crystal & symmetry & system & theory & result & observed \\
\hline
Pb$_3$O$_4$ & Pbam, No. 55 & -1.5% biaxial strain in the (100) plane & r2SCAN meta-GGA & calculated band gap 1.42 eV & unstrained Pb3O4 (P42/mbc): band gap 2.1 eV (powder, optical) \\
ZnCuCa & Imma, No. 74 & - & HSE06 hybrid DFT & energy of formation -0.14 eV per atom & - \\